Formula & Symmetry & System & Theory & Remark & Result & measured \\
\hline
Ca3MgW4O16 & C2 & - & DD-PBE0 & - & calculated band gap 5.5 eV & - \\
Cd5Mg2S5Se2 & R3m, no. 160 & - & r2SCAN & - & energy of formation -1.0 eV per atom & - \\
NiIr5 & Pm, no. 6 & at 4 GPa & MACE-MPA-0 (machine-learned potential) & - & volume 14 Å³ per atom & - \\
Rb2MgZnF6 & Fm-3m & on the lattice of Rb2MgCdF6 & PBEsol & - & shear modulus (Hill average) 27.58 GPa; Young's modulus (Hill average) 68.53 GPa; elastic constant C11 69.11 GPa; elastic constant C12 32.02 GPa; elastic constant C44 35.98 GPa & - \\
FeCoLa2Si4 & Amm2, no. 38 & - & N12 & - & calculated band gap 0.0 eV & - \\
Al2Ru & I4/mmm, no. 139 & +2% uniaxial strain along [110], other dimensions held & PET-OMAD-S+D3(BJ) (machine-learned potential) & - & energy relative to the unstrained cell 5.500 meV/atom; uniaxial stress, positive in tension 6.370 GPa & - \\
AlZn3ScO6 & R3m, no. 160 & - & SevenNet-0 (machine-learned potential) & - & energy of formation -2.3 eV per atom & - \\
beta-Cu2BaS2 & - & +0.75% uniaxial strain along [110] & PBE0 & - & calculated band gap 1.6 eV & unstrained Cu2BaS2 (phase not stated): band gap 2.3 eV \\
LiSc2Mg2 & I4/mmm, no. 139 & +3% biaxial strain in the (100) plane, other dimensions held & PBEsol & - & calculated band gap 0.0 eV & - \\
WSeS & Imm2, no. 44 & - & rev-vdW-DF2 & - & energy of formation -0.8 eV per atom & - \\
W2B3 & Cmcm & - & optB86b-vdW & - & density of states within about 0.2 eV of the Fermi level 0.406 states/eV per atom & - \\
VCu3Se2Te2 & I-4m2, no. 119 & - & LDA & doubtful: it includes the strain energy of another functional's geometry & energy of formation -0.2 eV per atom & - \\
C22H12N2O2S & P-1, no. 2 & at 1 GPa & r²SCAN+D3(BJ) & without LO-TO splitting & top optical phonon 3272 cm⁻¹ & - \\
Ta & Im-3m & - & PBEsol+SOC & - & density of states within about 0.2 eV of the Fermi level 1.374 states/eV per atom; mean Fermi velocity 5.899 10⁵ m/s & - \\
BaAl2Hf2O8 & P-3 & on the lattice of BaAl2Ti2O8 & r2SCAN & - & elastic Debye temperature 254.7 K & - \\
YPdAl5 & P4/mmm & -1% uniaxial strain along [100] & r²SCAN+D3(BJ)-ATM & - & calculated band gap 0.0 eV & - \\
Ti8MnWCo2 & C2/m & - & PBEsol & - & volume 14 Å³ per atom & - \\
GeSnSTe & R3m & +5.4% shear strain between [11-20] and [0001] & PBEsol & - & energy relative to the unstrained cell 8.867 meV/atom; shear stress 2.155 GPa & - \\
Ga2Co2Sc & I4/mmm, no. 139 & - & LDA (VWN) & - & density of states within about 0.2 eV of the Fermi level 0.664 states/eV per atom & - \\
Rh2NbMg & Fm-3m, no. 225 & on the lattice of MgNbFe2 & HISS & - & density of states within about 0.2 eV of the Fermi level 0.639 states/eV per atom; mean Fermi velocity 3.596 10⁵ m/s; elastic constant C11 57.17 GPa; elastic constant C12 186.2 GPa; elastic constant C44 54.66 GPa & - \\
Pt2SnSeS2 & C2/m, no. 12 & - & HSE06 & doubtful & calculated smallest direct gap 0.761 eV & - \\
Pb4SSe2Te & Cccm, no. 66 & - & r2SCAN & doubtful & mean electron mass 0.17 electron masses & - \\
Pt4Pd & C2/m, no. 12 & -0.5% uniaxial strain along [010] & r2SCAN & - & lattice constant a 9.260 Å; lattice constant b 2.766 Å; lattice constant c 6.829 Å; density 19.34 g/cm³; mean distance to the nearest neighbour 2.761 Å; shortest distance from Pd to its first shell of neighbours 2.766 Å & - \\
Cu2Cs3I & P4/mmm, no. 123 & on the lattice of Cs3Au2I & PBEsol & - & hole mass (harmonic mean over directions) 0.190 m_e; elastic constant C11 17.62 GPa; elastic constant C12 3.86 GPa; elastic constant C13 21.68 GPa; elastic constant C33 -50.86 GPa & - \\
rhombohedral Bi & - & -0.75% uniaxial strain along [11-20] & MGGAC & doubtful: the k-mesh, or the interpolation on it, may be too coarse & density of states within about 0.2 eV of the Fermi level 0.055 states/eV per atom & - \\
Mn2Fe3Al & P4/mmm & on the lattice of Ti2Fe3Al & r2SCAN & - & density of states within about 0.2 eV of the Fermi level 0.943 states/eV per atom; spin polarisation near the Fermi level -57.16 %; largest spin moment on one atom 3.224 μB & - \\
TaMoCo5Pt & P1 & - & r2SCAN & doubtful & volume 12 Å³ per atom & - \\
Pt7Ge3Si & P-6m2, no. 187 & on the lattice of Ni7Ge3Si & PBEsol & - & mean distance to the nearest neighbour 2.370 Å; mean distance from the Pt site to its first shell of neighbours 2.529 Å & - \\
10H-ZnS & P6_3mc, no. 186 & +1.5% shear strain between [11-20] and [1-100] & Stillinger-Weber (force field) & - & energy relative to the unstrained cell 0.306 meV/atom; shear stress 0.336 GPa & - \\
CoPt3Hf4 & Pm, no. 6 & - & r²SCAN+rVV10 & - & calculated band gap 0.0 eV & - \\
rock-salt ZnO & Fm-3m, no. 225 & -1% uniaxial strain along [111] & PBEsol & - & volume 10 Å³ per atom & unstrained ZnO (P63mc): volume 11.80 Å³/atom (diffraction) \\
Mn2LuK3O7 & P6_3/mmc, no. 194 & - & PBE+U & - & largest spin moment on one atom 3.130 μB & - \\